According to r2SCAN+rVV10, Pb4Sr3Te7 [No. 146] has a calculated band gap of 2.0 eV.
According to HSE06 with spin-orbit coupling, SrGeN2 [No. 166] has a calculated band gap of 2.1 eV.
According to PET-OMAD, anharmonic (SCPH), at 300 K (on a structure that the potential relaxed and DFT didn't), Cs2RbKO4 [Pmm2] (temperature: 300) has a V(300 K) from SCPH with an ML potential of 23.77 A^3/atom.
At the r2SCAN meta-GGA level, Al5Cu3 [No. 216] shows a calculated band gap of 0.0 eV.
According to r2SCAN meta-GGA, Co2NiBe2B [Cmcm] has an E_f of -0.2 eV per atom.
At the optB86b-vdW level, BiTa3H2S6 [C2/m] (no spin) shows a mass density of 7.28 g cm⁻³ and a DOS at EF of 0.05 per eV per atom.
According to at 532 nm, r2SCAN carried to HSE06's gap by Miller's rule, PN2H [R3] (wavelength: 532) has a maximum phase-matched d_eff at 532 nm of 0.00 pm/V, a nonlinear optical figure of merit d²/n³ for phase matching at 532 nm of 0.00 pm²/V², a Kurtz–Perry effective NLO coefficient dKP at a fundamental wavelength of 532 nm of 3.16 pm/V and a maximum SHG coefficient d for all-parallel polarizations at 532 nm of 4.67 pm/V.
At the r2SCAN meta-GGA level, W4K2O13 [No. 168] shows an E_f of -2.4 eV per atom.
At the r2SCAN meta-GGA level, GaTi3 [No. 139] shows a volume of 16 A^3/atom. When GaTi3 (P63/mmc) is measured, the volume is 16.54 Å³/atom (diffraction).
According to r2SCAN meta-GGA, Lu2Mo3O12 [Pbcn] has a static relative permittivity of 7.
At the DFT (PBEsol) level, LiMgGa [P-62m] shows a mass density of 3.19 g cm⁻³ and a DOS at EF of 0.28 per eV per atom.
According to r2SCAN meta-GGA, Pd3Te2 [R32] has a volume of 22 A^3/atom.
According to r2SCAN+rVV10, from the optical spectrum, Bi4PbHg3Li2 [No. 123] has an ωp,intra of 7.75 eV.
At the DFT (PBEsol) level, SrSmO4B [No. 155] shows a volume of 14 A^3/atom.
At the rev-vdW-DF2 level, BeMgBr4 [No. 63] shows a volume of 25 A^3/atom.
According to HSE06 hybrid DFT, CaLiN [No. 62] has a volume of 14 A^3/atom.